Simulation summary

formula	space group	case	method	remark	electron work function [eV]	measured
Fe2CoNi (110)	#123	8.1 Å film	PBE	-	4.41	-
GeSb2SeTe3	#160	sheet, 2 layers	LDA	doubtful	5.23	-
AuInSn	-	(110) film, about 9 Å thick, with Bi for the outermost In	PBE	-	4.11	-
TaW (010)	#65	9.1 Å film	PBE	-	4.76	-
LaFe2P2 (101)	#139	7.1 Å film	PBEsol	doubtful	4.61	-
ZrN	P63/mmc	(10-10) surface, 11.0 Å film	PBEsol	-	4.00	ZrN (Fm-3m): work function 3.9 eV
ordered PbS0.6Te0.4 (11-20)	#166	6.5 Å film	PBEsol	-	4.32	-
LiAg2	P2/m	(001) surface, 13.5 Å film	r2SCAN	-	3.32	-
ordered MoSi0.5Ge0.5	-	(100) film, about 10 Å thick, with V for the outermost Mo	r2SCAN	-	4.17	-
CoNiGeSi (010)	#26	17.5 Å film	revPBE	-	3.90	-
Hf2S2SeTe	#6	sheet, 2 layers	LDA	doubtful	5.21	-
TaMo2 (100)	#69	9.5 Å film	PBEsol	-	4.04	-
Co2GaAl	-	(110) film, about 8 Å thick, with Zn for the outermost Al	PBEsol	-	4.90	-
PtGe2 (010)	#58	6.3 Å film	PBE	-	4.57	-
PdAuSn8 (010)	#21	17.7 Å film	PBE	-	3.99	-
Hf3Zr2TiN6 (100)	#12	9.5 Å film	r2SCAN	-	3.11	-
ordered CuS0.5Te0.5	#99	sheet, 3 layers	PBE+D3(BJ)	doubtful	4.82	-
ullmannite-type PdSbS (001)	-	9.4 Å film	PBE	-	4.76	-
Pt2Mo-type VNi2	Immm	(010) surface, 7.0 Å film	LDA	-	4.49	-
La2Rh2Cd	P4/mbm	(100) surface, 11.4 Å film	PBEsol	-	2.66	-
Fe2Co	-	(001) film, about 12 Å thick ({110} on the underlying cubic axes), with Ru for the outermost Fe	PBE	-	5.34	-
HfW2TiO8 (010)	#65	6.9 Å film	PBE	-	5.11	-
ZrTi2N3 (010)	#71	6.5 Å film	PBE	-	2.73	-
WReS4	#12	sheet, 1 layer	LDA	-	4.52	-
B20 ReSi (001)	-	7.1 Å film	PBE	-	4.75	-
B1 SnC (001)	-	4.7 Å film	PBE	-	4.19	-
high-temperature LaIr2Si2 (100)	-	4.2 Å film	PBEsol	-	3.98	-
graphite (C)	P63/mmc	sheet, 4 layers	r2SCAN+rVV10	doubtful	4.36	C (graphene, P63/mmc): work function 4.6 eV (monolayer)
TaSe2	-	sheet	PBEsol	-	5.54	-
rutile VO2	P42/mnm	(001) surface, 6.8 Å film	PBEsol	-	4.37	VO2 (P21/c): work function 4.81 eV
zinc-blende InBi (110)	-	11.9 Å film	PBE	-	4.07	-
Pt3Au (111)	#221	9.3 Å film	PBEsol	-	5.86	-